Simulation summary

Within DFT (r2SCAN), Mo2OsB2 (Pnnm) is found to have a bulk modulus of 339 GPa.

Within DFT (r2SCAN), SmCoO3 (Pnma) is found to have a bulk modulus of 209 GPa.

WZ GaAs was studied in r2SCAN+rVV10, where its bulk modulus equals 75 GPa. In experiments on GaAs (F-43m), the bulk modulus is 75.4 GPa (single crystal, 298 K, from single-crystal elastic constants).

Within r2SCAN+rVV10, YSbSe3 (P21/m) is found to have a bulk modulus of 32 GPa.

Gd5Ni2Sb (I4/mcm) was studied in r2SCAN+rVV10, where its bulk modulus equals 60 GPa.

ThHf4N6 (Cmcm) was studied in r2SCAN+rVV10, where its bulk modulus equals 243 GPa.

Within DFT (r2SCAN), SrCaGa4O8 (Imm2) is found to have a bulk modulus of 92 GPa.

Ti3Co20B6 (Fm-3m) was studied in DFT (r2SCAN), where its bulk modulus equals 238 GPa.

Co3(C2O4)(SeO3)2 (C2/m) was studied in r2SCAN+rVV10, where its bulk modulus equals 82 GPa.

Within DFT (r2SCAN), LaTi2O5 (Pmmn) is found to have a bulk modulus of 77 GPa.

Within DFT (r2SCAN), Y3InTe2 (Immm) is found to have a bulk modulus of 58 GPa.

TbGaO3 (Pnma) was studied in DFT (r2SCAN), where its bulk modulus equals 202 GPa.

KCu3P3O8F6 (C2/c) was studied in r2SCAN+U+rVV10, where its bulk modulus equals 43 GPa.

Na3GeTaSi3O12 (Ia-3) was studied in DFT (r2SCAN), where its bulk modulus equals 142 GPa.

CaPd2Au4 (I4/mmm) was studied in DFT (PBEsol), where its bulk modulus equals 137 GPa.

Sc4NiGe8 (Pmm2) was studied in DFT (PBEsol), where its bulk modulus equals 94 GPa.

Within DFT (r2SCAN), FeCo10B3 (Fm-3m) is found to have a bulk modulus of 224 GPa.

Within DFT (r2SCAN), Bi2TiO5 (Cmc21) is found to have a bulk modulus of 40 GPa.

Within DFT (r2SCAN), Ni3Hg2S2 (R-3m) is found to have a bulk modulus of 77 GPa.

Within DFT (r2SCAN), Mo3Pd2N (P4132) is found to have a bulk modulus of 287 GPa. When Mo3Pd2N (P4132) is measured, the bulk modulus is 333 GPa (cubic, 300 K, high-pressure powder XRD in diamond-anvil cell).

Dy4Ni3Ir (Pmm2) was studied in DFT (r2SCAN), where its bulk modulus equals 90 GPa.

Sr2CaRh (Cmcm) was studied in DFT (LDA), where its bulk modulus equals 25 GPa.

Within DFT (r2SCAN), TiMo4 (I4/m) is found to have a bulk modulus of 236 GPa.

Within r2SCAN+D4, LaBiO2I2 (Pmma) is found to have a bulk modulus of 30 GPa.

Within r2SCAN+U, AlMoO3 (P21/c) is found to have a bulk modulus of 227 GPa.

BaIn2Sb4 (Pnma) was studied in DFT (r2SCAN), where its bulk modulus equals 33 GPa.

Within DFT (r2SCAN), Na2HgGeO4 (I-4) is found to have a bulk modulus of 70 GPa.

Within DFT (r2SCAN), Er6Cu16Al7 (Fm-3m) is found to have a bulk modulus of 106 GPa.

Within DFT (r2SCAN), MgCu2Si (Fm-3m) is found to have a bulk modulus of 114 GPa.

Sc2Rh3Ge5 (C2/c) was studied in DFT (PBEsol), where its bulk modulus equals 141 GPa.

Ca2Mg2CuP3 (P63/mmc) was studied in r2SCAN+rVV10, where its bulk modulus equals 69 GPa.

Ta3Al (Pm-3n) was studied in DFT (r2SCAN), where its bulk modulus equals 186 GPa.